How well do first-principles methods describe C2H5AgN2O5 (P21)?

### Volume
| source | value | notes |
|---|---|---|
| r2SCAN+rVV10 | 9.06 Å³/atom | calculated |
| experiment | 9.49 Å³/atom | 150 K, diffraction |